Q: What does GFN1-xTB (tight binding) give for TiMo2SnS8 (space group C2/m) (under biaxial strain of +1.6% in the (001) plane)?
A: The V/N is 19.9 Å3/atom.

Q: What does DFT (PBE) give for EuSrHfZrO6 (space group F-43m) (4 GPa)?
A: The V/N is 14.0 Å3/atom.

Q: What does TPSS give for Y2O3 (space group P-421c) (+2.4% biaxial strain in the (110) plane) (remark: doubtful)?
A: The hole eff. mass (directional harmonic avg.) is 2.896 m0.

Q: What does DFT (PBEsol) give for GeSc2Se4 (space group I-4m2)?
A: The calculated energy gap is 0.36 eV.

Task: estimate the HSE06@PBE result for HgZn7SeTe7 (space group Pm) (+2% uniaxial strain along [001], other dimensions held).
Answer: calculated direct band gap 1.188 eV

Q: What does r2SCAN meta-GGA give for SiGe (space group R3m) (under biaxial strain of -0.5% in the (0001) plane)?
A: The V/N is 21.2 Å3/atom.

Q: What does GLLB-SC give for cadmium(II) fluoride (CdF2) (space group P3121) (remark: doubtful)?
A: The hole eff. mass (directional harmonic avg.) is 3.765 m0.

Task: estimate the GW (G₀W₀@PBE) result for InAlN2 (space group P3m1) (+1% uniaxial strain along [0001]).
Answer: calculated energy gap 1.78 eV
Experiment gives Al0.5In0.5N (alloy, wurtzite, P63mc) an optical gap of 2.56 eV (film, sputtered on sapphire, degenerate n-type 10^20-10^21 cm-3, Burstein-Moss shifted).

Q: What does PBE+D3 give for In4Se3S (space group P3m1)?
A: The ΔEf is -0.55 eV per atom.

Task: estimate the DFT (PBEsol) result for LuScMn4O8 (space group C2/m) (remark: not the ground state).
Answer: ρ_calc 5.668 g/cm³, mean nearest-neighbour (NN) spacing 1.985 Å, lattice constant a 16.45 Å, b lattice parameter 3.434 Å, c-axis length 5.930 Å and β (conventional cell) 96.97 degrees

Task: estimate the rSCAN result for Mo2S3Te (space group P-6m2).
Answer: calculated energy gap 0.00 eV

Q: What does PBE0@PBE give for Ga3AlO6 (space group R3) (under biaxial strain of +3% in the (0001) plane)?
A: The calculated energy gap is 4.73 eV.
As measured, Al0.5Ga1.5O3 (alloy, monoclinic beta, C2/m) has a band gap of 5.15 eV (film, XPS energy loss onset).